Calculated properties

- lithium gadolinium fluoride (I4_1/a): RPBE (remark: of the electrons alone, at long wavelengths) refraction index 1.54, optical birefringence 0.0430
- CsYHgSe3 (Cmcm): vdW-DF-cx atomic volume 30.4 Å^3/atom; vs measured: volume 30.65 Å³/atom (153 K, diffraction)
- Cd2Re2O7 (Fd-3m): HSE06+D3 atomic volume 11.9 Å^3/atom; vs measured: volume 12.13 Å³/atom (diffraction)
- bismuth copper oxyselenide (P4/nmm): r2SCANh atomic volume 17.2 Å^3/atom
- Ag7PbP3S12 (P2_1/c), based on the r2SCAN crystal structure: B3LYP (remark: it relaxed far from the starting structure) theoretical smallest valence-to-conduction band separation at the same k-point 3.04 eV
- Mn2Mo3O8 (P63mc), on the r2SCAN+U structure: PBE0 theoretical Eg 3.38 eV
- YB4 (P4/mbm): rev-vdW-DF2 ΔEf -0.62 eV/atom; vs measured: formation enthalpy -261.7 kJ/mol, or -0.5425 eV/atom (UB4 type, 298 K, reaction calorimetry with Pt)
- RbTi2(PO4)3 (R-3c): B3LYP lattice constant a 8.401 Å, lattice parameter c 23.642 Å; vs measured: a = 8.35, c = 23.43 Å (rhombohedral)
- B1 ytterbium telluride: r2SCAN0 frequency of the highest optical mode at Γ with LO–TO splitting 144 cm⁻¹, zone-center LO phonon frequency 144 cm⁻¹; vs measured: zone-centre LO phonon 145 cm⁻¹ (IR)
- TbFeO3 (Pnma): revPBE ΔEf -2.27 eV/atom; vs measured: formation enthalpy -1372 kJ/mol (298.15 K, solid-state electrochemical cells and DSC)
- wurtz-stannite AgCd2GaS4: LAK theoretical Eg 1.85 eV; vs measured: optical gap 2.15 eV (orthorhombic, 300 K)
- Pt2B (P6_3/mmc): r2SCAN+rVV10 ΔEf -0.18 eV/atom
- NaBaP3O9 (P2_12_12_1): AM05 lattice constant a 5.877 Å, lattice constant b 11.174 Å, lattice parameter c 12.403 Å; vs measured: a = 5.785, b = 11.055, c = 12.278 Å (diffraction, on the paper's own axes)
- Au2HfAl (Fm-3m): PBE+D3 lattice constant a 6.550 Å; vs measured: a = 6.55 Å (Cu2AlMn type, from two-phase alloy of this nominal composition, X-ray powder diffraction)
- alpha-Al2O3 (R-3c): BLYP C33 449 GPa, C44 120 GPa, C66 147 GPa; vs measured: C33 503.3 GPa, C44 147.4 GPa (sapphire, single crystal, 298 K, resonance), C66 170.5 GPa (corundum, single crystal)
- Tl2SnS3 (C2/m): DFT-PBE theoretical Eg 0.92 eV; vs measured: band gap 1.44 eV (indirect)
- orthorhombic lead chloride: HSEsol theoretical Eg 4.70 eV; vs measured: band gap 4.86 eV (probably a direct gap, at an unstated temperature, from optical spectra, on microcrystals embedded in NaCl)
- Zr5Sn3 (P63/mcm): DFT-PBEsol lattice constant a 8.441 Å, lattice parameter c 5.727 Å; vs measured: a = 8.461 Å (Mn5Si3 type)
- Na2In2SiS6 (Cc), based on the r2SCAN crystal structure: r2SCANh theoretical smallest valence-to-conduction band separation at the same k-point 3.48 eV; vs measured: band gap 3.27 eV (monoclinic)
- Pb4FeSb6S14 (P2_1/c): r2SCAN, corrected for spin-orbit coupling ΔEf -0.39 eV/atom
- B2 HfCo (Pm-3m): hybrid DFT (HSE06) ΔEf -0.50 eV/atom; vs measured: formation enthalpy -85.7 kJ/mol (by direct synthesis calorimetry)
- Th3P4-type La3S4: B3LYP lattice constant a 8.874 Å; vs measured: a = 8.748 Å (Th3P4 type)
- NaYbS2 (R-3m), based on the r2SCAN crystal structure: LAK theoretical smallest valence-to-conduction band separation at the same k-point 0.11 eV
- perovskite barium zirconium sulfide: PBE+D3 atomic volume 24.5 Å^3/atom